Computed values

HgPbSSe (P3m1) by PET-OMAD-S (machine-learned potential) -> cell volume per atom 31.7 Å³ per atom
Li2NbBiSe6 (R-3), at 6 GPa by PBEsol -> cell volume per atom 19.9 Å³ per atom
GeSi9 (I-4m2), -1.6% uniaxial strain along [100] by PBEsol -> cell volume per atom 20.1 Å³ per atom
zinc-blende BP (F-43m) by LDA -> cell volume per atom 11.4 Å³ per atom; vs observed: volume = 11.68 Å³/atom (diffraction)
GeSi₂ (#8) by Tersoff (force field) -> cell volume per atom 23.0 Å³ per atom
GeBi₂SeTe₃ (#44) by PBE -> cell volume per atom 34.4 Å³ per atom
K₂HgO₂ (#139) by CHGNet 0.3.0 (machine-learned potential) -> cell volume per atom 22.8 Å³ per atom; vs observed: volume = 21.42 Å³/atom (diffraction)
Ga2SiTe (P3m1), -1% biaxial strain in the (0001) plane by LDA -> cell volume per atom 24.7 Å³ per atom
Ti₂Cr₂AlN₃ (#186), (0001) biaxial strain, ε = -1.5% by PBE -> cell volume per atom 10.6 Å³ per atom
Ni₆CrO₈ (#166) by PBE+U -> cell volume per atom 9.9 Å³ per atom
Ti₃Nb₂C₂N₃ (#160), (0001) biaxial strain, ε = +1.5% by PBE -> cell volume per atom 10.5 Å³ per atom
PdAuAgBi (#166), under 20 GPa pressure by PBE -> cell volume per atom 17.2 Å³ per atom